DFT results

Compound & Symmetry & Case & Theory & Remark & Result & measured \\
\hline
iridium diselenide & Pa-3 & - & MACE-MPA-0 (machine-learned potential) & - & volume per atom 19 A^3/atom & IrSe2 (Pnma): volume = 19.35 Å³/atom (diffraction) \\
SnPtS$_3$Se & Pm & 2D sheet, 1-layer & HSE06@PBE & - & calculated VBM–CBM gap 2.0 eV & - \\
V$_2$AlO$_4$ & Imma & substitutional titanium on the vanadium site (6-fold site), 1 in every 8 substituted & r2SCAN & - & lattice parameter a 5.808 Å; unit-cell parameter b 5.761 Å; c lattice constant 8.654 Å; average nearest-neighbor distance at the 6-coordinate dopant site 2.042 Å; ΔV$_{atom}$/V$_{atom}$ 0.615 % & - \\
LaNi2Si & R-3m & (11-20) surface, 6.0 Å film & PBEsol & - & near-Fermi-level density of states (DOS, window half-width ≈ 0.2 eV) 1.019 states/eV per atom & - \\
MnZnSe$_2$ & P-3m1 & (10-10) face, 9.8 Å thin film & PBEsol & - & near-Fermi-level density of states (DOS, window half-width ≈ 0.2 eV) 0.303 states/eV per atom; electron spin polarization in an energy window around E$_F$ -5.15 %; largest on-site spin moment 4.059 μ_B & - \\
W3MoS4Se4 & Pmm2 & neutral W-on-S antisite (next to 1 Mo and 2 W), 24-atom cell & rev-vdW-DF2 & - & mean radial displacement of the defect's first coordination shell (positive outward) -0.071 Å; max. displacement of host atoms 0.088 Å & - \\
WCr$_2$Si$_6$ & C222 & - & PBEsol & - & lattice parameter a 4.480 Å; unit-cell parameter b 7.711 Å; c lattice constant 6.415 Å; crystallographic density D$_x$ 6.839 g/cm³; average distance from each atom to its closest neighbor 2.467 Å; shortest interatomic distance 2.438 Å & - \\
Nb2C & P-3m1 & neutral C vacancy, 27-atom cell & PBE & - & near-Fermi-level density of states (DOS, window half-width ≈ 0.4 eV) 0.600 states/eV per atom & - \\
ω-zirconium & P6/mmm & (0001) face, 8.3 Å thin film & r2SCAN & - & specific surface energy 2.2 J/m² & Zr (α (hcp), P63/mmc): mean surface energy = 1.9 J/m² \\
Li2TaNbO6 & R3 & neutral Nb-on-Ta antisite, 40-atom cell, from the pure elements & PW91 & doubtful: it includes the strain energy of another functional's geometry & defect formation enthalpy ΔH$_f$ 0.6 eV & - \\
Sn & Cmce & - & PBEsol & - & near-Fermi-level density of states (DOS, window half-width ≈ 0.2 eV) 0.565 states/eV per atom & - \\
copper indium diselenide & Pmn2$_1$ & (100) face, 8.3 Å thin film & HSE06 & - & calculated VBM–CBM gap 1.2 eV & bulk CuInSe2 (chalcopyrite, I-42d): band gap = 1.0 eV (298 K) \\
ordered InP$_{0.8}$Sb$_{0.2}$ & Cm & - & optB86b-vdW & - & calculated HOMO-LUMO gap 0.000 eV & - \\
Au$_2$Ag$_5$PdIn$_2$ & Pm & - & PBEsol & - & E$_f$ 0.0 eV atom⁻¹ & - \\
ordered KAl$_{0.5}$In$_{0.5}$Te$_2$ & I-42m & - & PBE & - & bulk modulus K 17 GPa & - \\
silver & Fm-3m & (001) face, 8.0 Å thin film & EAM (force field) & - & specific surface energy 1.0 J/m² & Ag (Fm-3m): mean surface energy = 1.14 J/m² (crystal-vapour) \\
NbS2 & - & sheet & PBE & - & work function Φ 6.1 eV & - \\
Na$_5$LiF$_6$ & P-3m1 & neutral vacancy on the sodium sublattice (site 3 of 3), 36-atom supercell & PBE & - & mean radial displacement of the defect's first coordination shell (positive outward) 0.149 Å; max. displacement of host atoms 0.217 Å & - \\
TiS2 & - & neutral S vacancy in a sheet, 48-atom cell & r2SCAN & doubtful: the moment doesn't fit the electron count, so bands are partly filled on this k-mesh & total spin magnetic moment of the cell 1 μ_B; largest on-site spin moment 0.072 μ_B & - \\
LiRuIn$_2$ & Fm-3m & neutral vacancy on the ruthenium sublattice, 32-atom supercell & r2SCAN+D3(BJ) & - & near-Fermi-level density of states (DOS, window half-width ≈ 0.4 eV) 0.407 states/eV per atom & - \\
ZrNCl & R-3m & sheet, 1 layer & r2SCAN & - & hole effective mass (harmonic mean over directions) 2.212 m0 & - \\
ordered GaSe$_{0.5}$S$_{0.5}$ & P-6m2 & substitutional antimony on the selenium site, 1 in every 8 substituted & PBE+D3(BJ) & - & substitution energy E$_{sub}$ 2.1 eV & - \\
Ba$_2$Ni$_5$Ge$_4$ & C2/m & (100) face, 5.4 Å thin film & WC & doubtful: it includes the strain energy of another functional's geometry & specific surface energy 1.2 J/m² & - \\
ordered Mg$_{0.5}$Zn$_{0.5}$S$_{0.75}$Se$_{0.25}$ & P3m1 & (11-20) face, 3.9 Å thin film & PBEsol & - & CBM depth below vacuum 3.4 eV & - \\